First-principles data

Experiment gives unstrained MnPd2Sb (Fm-3m) an ordered moment of 4.4 μB (for Mn, magnetic and neutron diffraction study). Within LDA (VWN), Heusler MnPd2Sb (uniaxial [001] strain of -0.8%) is found to have a DOS within ~0.2 eV of EF of 0.454 states/eV per atom, an average vF of 5.194 10⁵ m/s, a degree of spin polarisation around EF of -17.04 % and a maximum local spin moment of 3.888 μB.